Calculations on C1 Ge1 Pb2 (R3m, No. 160) with DFT-r2SCAN (remark: doubtful: it includes the strain energy of another functional's geometry) yield a formation energy of 0.4 eV/atom.

With GFN1-xTB (tight binding), we obtain for As1 Ga4 In1 P4 (R3m, No. 160) a C44 of 31.64 GPa, an isotropic Poisson ratio (VRH) of 0.280, a H_V (empirical estimate) of 5.377 GPa, a v_L (polycrystal) of 5.236 km/s, a v_t (polycrystal) of 2.896 km/s and an elastic-constant Debye temperature T_D of 336.9 K.

Calculations on a free-standing 2D crystal of Bi1 Sc1 Se2 Te1 with MS2 (remark: doubtful) yield an ionization energy of 4.9 eV.

With DFT-PBEsol, we obtain for Cu1 In2 (Amm2, No. 38) (at 2 GPa) an average volume per atom of 21 Å3/atom.

With MACE-MPA-0 (machine-learned potential), we obtain for Li2 Nb1 O6 Sb1 (R3, No. 146) an average volume per atom of 12 Å3/atom.

Calculations on Cs2 Cu1 In1 O2 (C2/m, No. 12) with DFT-r2SCAN yield a formation energy of -0.9 eV/atom.

With GW (G₀W₀@PBEsol), we obtain for Ge1 O2 (I41/amd, No. 141) (on the lattice of TiO2) a calculated VBM–CBM gap of 3.4 eV. Experiment gives unstrained Ge1 O2 (rutile, P42/mnm) a band gap of 4.6 eV (single crystal, spectroscopic ellipsometry).

Calculations on Hf1 S3 (P21/m, No. 11) with DFT-PBE yield a calculated min. direct gap of 1.143 eV. Measurements on Hf1 S3 (monoclinic ZrSe3-type, P21/m) find a smallest direct gap of 2.3 eV (nanostructure, UV-vis-NIR absorption).

With DFT-PBE, we obtain for Al1 In5 N6 (R3, No. 146) (-2.4% biaxial strain in the (0001) plane) a strain energy of 15.11 meV/atom and a half-trace of the in-plane stress tensor (compression negative) of -6.780 GPa.

Calculations on Hf1 O8 Si2 W1 (Imm2, No. 44) (-1% biaxial strain in the (001) plane) with DFT-PBEsol yield an average volume per atom of 10 Å3/atom.

Calculations on Cd4 Ir1 Sr1 (Pmma, No. 51) (+3% biaxial strain in the (001) plane) with DFT-r2SCAN yield a near-Fermi-level density of states (DOS, window half-width ≈ 0.4 eV) of 0.416 states/eV per atom.

With PBE+D3(BJ), we obtain for InAs (P4/nmm) an average volume per atom of 23 Å3/atom. Experiment gives InAs (F-43m) a volume of 27.79 Å³/atom (diffraction).